Calculated properties

* trigonal BaSrSeSO₈ (No. 156), under biaxial strain of -1% in the (10-10) plane: GGA-PBEsol V/N 17.5 Å^3/atom
* orthorhombic Co₄RuWSi₄ (cobalt ruthenium tungsten silicide) (No. 65): r2SCAN meta-GGA ΔEf -0.04 eV/atom
* tetragonal SrTa₂Si₂C (No. 123), using the SrMo₂Si₂C cell parameters: HSE06 hybrid DFT average DOS within approximately ±0.2 eV of the Fermi level 0.272 states/eV per atom
* rhombohedral In₃Al₂As₃Sb₂ (No. 160): DFT-LDA computed VBM–CBM gap 0.00 eV
* monoclinic Cu₂ZnIn₂Se₃S₂ (No. 8): HSE06 hybrid DFT computed VBM–CBM gap 1.10 eV
* chalcopyrite silver aluminum disulfide: PET-MAD-S 1.6 (machine-learned potential) V/N 21.3 Å^3/atom; vs measured: volume = 20.80 Å³/atom (diffraction)
* tetragonal Ta₂W intermetallic (No. 139): PET-OMAD-S (machine-learned potential) elastic stiffness constant C44 54.81 GPa, νH 0.376, longitudinal sound speed in the polycrystalline material 3.943 km/s, vt (polycrystal) 1.758 km/s, elastic-constant Debye temperature TD 229.8 K
* trigonal Hf₂SnS₂Se₄ (No. 156): rVV10 ΔEf -1.05 eV/atom
* trigonal Ti₃MoAl₂ intermetallic (No. 164): GGA-PBEsol V/N 15.6 Å^3/atom
* tetragonal TaMnIr₂ intermetallic (No. 123): TASK magnetization M 0.85 μB/atom
* tetragonal K₂TeBr₄ (No. 139): DFT-LDA (remark: without LO-TO splitting) highest-frequency Γ mode without LO–TO splitting 170 cm⁻¹
* tetragonal NbNiSi₂ (niobium nickel silicide) (No. 129): HSE12s magnetization M 0.24 μB/atom